Simulation summary

EuGa2Se4 in No. 70 by revPBE+D3 => cell volume per atom 25.2 Å^3/atom [observed: volume = 26.18 Å³/atom (diffraction)]
tetragonal europium orthovanadate in No. 141 by r²SCAN+D4 => m_spin(Eu) 5.93 μ_B
CuHg(SeO3)2 in No. 14 by DFT-r2SCAN => m_spin(Cu) 0.68 μ_B
åkermanite (dicalcium magnesium disilicate) by r²SCAN0 => calculated smallest direct gap 7.96 eV
CsCl-type thallium(I) chloride by DFT-PBE => formation energy -1.00 eV per atom [observed: formation enthalpy = -49.37 kcal/mol (298 K)]
olivine-type Cd2GeO4 in Pnma, on the r2SCAN structure by mTASK => calculated Eg 3.01 eV [observed: band gap = 3.15 eV (indirect)]
lithium fluoride in No. 225 by PET-OMAD, harmonic, on a structure that the potential relaxed and DFT didn't (remark: without LO-TO splitting) => highest optical phonon frequency at Γ 286 1/cm [observed: highest zone-centre phonon = 305.2 cm⁻¹]
scheelite SrWO4 in I41/a by r²SCAN+D3 => cell volume per atom 14.5 Å^3/atom
zero-dimensional perovskite tetracesium lead hexabromide by HSE06, corrected for spin-orbit coupling => calculated smallest direct gap 3.96 eV [observed: optical gap = 3.9 eV (Pb2+ A-band transition energy)]
titanite-type CaSi2O5 by PBE+D3 => K0 168 GPa [observed: bulk modulus = 178.2 GPa (titanite structure, A2/a, isothermal, high-pressure phase, K' fixed at 4, high-pressure X-ray diffraction)]
Sr2ZnSn2OS6 in No. 113 by vdW-DF-cx => formation energy -1.27 eV per atom
CsLaP4O12 in No. 4 by optB86b-vdW => formation energy -2.56 eV per atom
mullite-type Bi2Fe4O9 by LAK => formation energy -1.69 eV per atom
bismuth orthosilicate in No. 220 by r²SCAN+D4 => calculated smallest direct gap 4.65 eV [observed: optical gap = 4.35 eV (single crystal, transmission cut-off wavelength)]
BaLa2In2Se7 in No. 55 by DFT-HSE06 => cell parameter a 12.185 angstrom, b-axis lattice constant 13.008 angstrom, unit-cell edge length c 4.213 angstrom
wolframite-type MgWO4 in P2/c by DFT-PBEsol => calculated Eg 3.37 eV [observed: band gap = 4.06 eV (wolframite, monoclinic)]